First-principles data

CsYZnBr6 (space group P312) was studied in r2SCAN+rVV10, where its average volume per atom equals 37.8 Å^3/atom.
LaRh6SiSb3 (space group P-6m2) was studied in r2SCAN meta-GGA, where its average volume per atom equals 17.4 Å^3/atom.
HfMnB4 (space group P6/mmm) was studied in r2SCAN meta-GGA, where its average volume per atom equals 8.9 Å^3/atom.
MoCrNi14 (space group P4/mmm) was studied in r2SCAN meta-GGA, where its average volume per atom equals 10.9 Å^3/atom.
La2YGe2 (space group P4/mbm) was studied in r2SCAN meta-GGA, where its average volume per atom equals 28.1 Å^3/atom.
Y5Ni2Bi (space group I4/mcm) was studied in r2SCAN meta-GGA, where its average volume per atom equals 25.0 Å^3/atom.
Zr3NiGe3 (space group C2/m) was studied in r2SCAN meta-GGA, where its average volume per atom equals 17.4 Å^3/atom.
As measured, CuF2 (P21/c) has a volume of 11.57 Å³/atom (diffraction). Within r2SCAN+U, CuF2 (space group C2/m) is found to have an average volume per atom of 11.4 Å^3/atom.
Within r2SCAN+U+rVV10, Ra2VCl6 (space group P21/c) is found to have an average volume per atom of 26.4 Å^3/atom.
MgRuGa (space group Amm2) was studied in r2SCAN meta-GGA, where its average volume per atom equals 15.0 Å^3/atom.
Within r2SCAN meta-GGA, Y2Ni2Au (space group P4/mbm) is found to have an average volume per atom of 18.8 Å^3/atom.
CoGaIO6 (space group P-31c) was studied in r2SCAN meta-GGA, where its average volume per atom equals 10.8 Å^3/atom.
Within r2SCAN meta-GGA, CoRhPd (space group Cmcm) is found to have an average volume per atom of 13.4 Å^3/atom.
CaCu3Fe2Sb2O12 (space group Pn-3) was studied in r2SCAN+U, where its average volume per atom equals 10.6 Å^3/atom.
Within r2SCAN meta-GGA, Pd12Cu6Sn (space group R-3) is found to have an average volume per atom of 14.2 Å^3/atom.
Bi2Se2ICl (space group P3m1) was studied in r2SCAN+rVV10, where its average volume per atom equals 32.1 Å^3/atom.